{"formula": "Cd2Mg2CsAs3", "sg": "P4mm", "xc": "r2SCAN meta-GGA", "longitudinal speed of sound in a polycrystal [km/s]": 3.391, "transverse speed of sound in a polycrystal [km/s]": 1.966, "elastic Debye temperature [K]": 215.2}
{"formula": "C5H4N2O3S2", "sg": "P-1", "lab value": "volume 11.38 Å³/atom (293 K, diffraction)", "xc": "r2SCAN+D3(BJ)", "volume [Å³/atom]": 10.8}
{"formula": "Pd4ZrHf3Ge4", "sg": "Pm", "case": "+1% biaxial strain in the (001) plane, other dimensions held", "xc": "PET-OMat-S (machine-learned potential)", "energy relative to the unstrained cell [meV/atom]": 3.508, "mean in-plane stress, positive in tension [GPa]": 3.193}
{"formula": "ZrNbGaC", "sg": "P-6m2", "case": "P-6m2 order with 33% unlike pairs", "xc": "r2SCAN meta-GGA", "volume [Å³/atom]": 15.6}
{"formula": "Ni12Ag3Sn", "sg": "P4/mmm", "xc": "DFT (PBEsol)", "energy of formation [eV/atom]": 0.12}
{"formula": "BiCaBaBr", "sg": "R-3m", "case": "-1.5% uniaxial strain along [1-100]", "xc": "LDA (VWN)", "mean electron mass [m_e]": 0.20}
{"formula": "PdO2F2", "sg": "P-1", "xc": "PBEsol+DMFT", "largest lasting moment of a d shell in the paramagnet [μB]": 0.000, "largest instantaneous moment of a d shell [μB]": 1.164}
{"formula": "MnSe", "sg": "P63/mmc", "lab value": "a = 3.87, c = 6.3 Å (NiAs type, powder, 4.2 K, neutron diffraction)", "xc": "DFT (PBEsol)", "lattice constant a [Å]": 3.677}
{"formula": "W2ZnLa2Ba2O12", "sg": "R-3", "lab value": "band gap 3.75 eV (powder, diffuse reflectance)", "xc": "r2SCAN meta-GGA", "calculated smallest direct gap [eV]": 3.638}
{"formula": "Co2TiGe", "sg": "P42/mmc", "lab value": "Co2TiGe (Fm-3m): formation enthalpy -237 kJ/mol (give or take 0.039, at 298 K, by direct synthesis calorimetry)", "xc": "PET-OMat-S (machine-learned potential)", "energy of formation [eV/atom]": -0.33}
{"formula": "Rh2O3(II)-type Fe2O3", "sg": "Pbcn", "case": "-0.75% biaxial strain in the (100) plane", "lab value": "unstrained Fe2O3 (R-3c): volume 10.06 Å³/atom (diffraction)", "xc": "DFT (PBEsol)", "remark": "doubtful", "volume [Å³/atom]": 8.1}
{"formula": "Zn3Ta2Hf", "sg": "P4/mmm", "xc": "PET-OMat-S (machine-learned potential)", "remark": "without LO-TO splitting", "top optical phonon [cm-1]": 205}
{"formula": "Pd4Ni4PtFeMn2", "sg": "P1", "xc": "HSE06 hybrid DFT", "density of states within about 0.4 eV of the Fermi level [states/eV per atom]": 0.277, "spin polarisation near the Fermi level [%]": -10.27, "largest spin moment on one atom [μB]": 4.364}
{"formula": "HfCdN2", "sg": "P3m1", "xc": "vdW-DF-C09", "bulk modulus [GPa]": 178}
{"formula": "Ni2Li", "sg": "Pnma", "case": "on the lattice of MgNi2", "xc": "AM05", "net moment [μB/atom]": 0.31}
{"formula": "Pb4CdSe5", "sg": "I4/mmm", "case": "+1% biaxial strain in the (110) plane", "xc": "r2SCAN meta-GGA", "calculated band gap [eV]": 0.65}
{"formula": "InGa2AlSb4", "sg": "P-42m", "xc": "PET-MAD-S 1.6 (machine-learned potential)", "lowest optical phonon at the zone centre (negative if imaginary) [cm⁻¹]": 46.09}
{"formula": "Fe2Ni7", "sg": "P-62m", "case": "+2.4% biaxial strain in the (10-10) plane, other dimensions held", "xc": "r2SCAN meta-GGA", "net moment [μB/atom]": 1.18}
{"formula": "Sc2NbB6", "sg": "P6/mmm", "case": "+5.4% shear strain between [11-20] and [1-100]", "xc": "DFT (PBEsol)", "density of states within about 0.2 eV of the Fermi level [states/eV per atom]": 0.183, "energy relative to the unstrained cell [meV/atom]": 23.00, "shear stress [GPa]": 14.58}
{"formula": "Co2Zr", "sg": "Fd-3m", "xc": "PBEsol+DMFT", "largest lasting moment of a d shell in the paramagnet [μB]": 0.213, "largest instantaneous moment of a d shell [μB]": 1.471, "mass enhancement of the quasiparticles": 1.390}
{"formula": "InYF6", "sg": "R-3", "xc": "r2SCAN meta-GGA", "calculated band gap [eV]": 6.83}
{"formula": "ZnRhCa2O6", "sg": "C2/m", "case": "at 5 GPa", "xc": "r2SCAN meta-GGA", "onset of strong absorption (10 per μm) [eV]": 0.743, "reflectance at 589 nm [%]": 21.67, "refractive index at 589 nm": 1.732, "extinction coefficient at 589 nm": 1.175, "refractive index at 193 nm": 1.387, "extinction coefficient at 193 nm": 0.754}
{"formula": "CH6BF4N3", "sg": "R3m", "case": "at 6 GPa", "lab value": "CH6BF4N3 (R3m) at ambient pressure: optical gap 6.42 eV (UV transmission cut-off edge)", "xc": "HSE06+D3", "calculated smallest direct gap [eV]": 7.395, "hole mass (harmonic mean over directions) [m_e]": 2.584}
{"formula": "RuNiCo", "sg": "P3m1", "xc": "r2SCAN meta-GGA", "net moment [μB/atom]": 0.92}
{"formula": "NiVLu2O6", "sg": "R-3", "xc": "MACE-MPA-0 (machine-learned potential)", "shear modulus (Hill average) [GPa]": 55.30, "Young's modulus (Hill average) [GPa]": 146.6, "elastic constant C11 [GPa]": 273.6, "elastic constant C12 [GPa]": 140.4, "elastic constant C13 [GPa]": 83.96, "elastic constant C33 [GPa]": 164.8}
{"formula": "MnCuIn2S4", "sg": "Pmm2", "xc": "PBEsol+DMFT", "largest lasting moment of a d shell in the paramagnet [μB]": 3.908, "largest instantaneous moment of a d shell [μB]": 3.972}
{"formula": "GaAuBa", "sg": "Pnma", "case": "on the lattice of CaAuGa", "xc": "r2SCAN meta-GGA", "density of states within about 0.4 eV of the Fermi level [states/eV per atom]": 0.401}
{"formula": "GaCr7", "sg": "I4/mmm", "xc": "BLYP", "remark": "doubtful: it includes the strain energy of another functional's geometry", "energy of formation [eV/atom]": 0.10}
{"formula": "TiSiGe", "sg": "Amm2", "case": "+1.5% biaxial strain in the (010) plane, other dimensions held", "xc": "DFT (PBEsol)", "density of states within about 0.2 eV of the Fermi level [states/eV per atom]": 0.286, "energy relative to the unstrained cell [meV/atom]": 6.126, "mean in-plane stress, positive in tension [GPa]": 4.274}
{"formula": "NiPt7", "sg": "Fm-3m", "xc": "HSE06 hybrid DFT", "remark": "doubtful", "bulk modulus [GPa]": 279}
{"formula": "GeSiO4", "sg": "Fdd2", "xc": "DFT (PBEsol)", "volume [Å³/atom]": 15.1}
{"formula": "CoFeBaO6", "sg": "P312", "case": "at 1.5 GPa", "xc": "PBEsol+SOC", "net moment [μB/atom]": 0.54}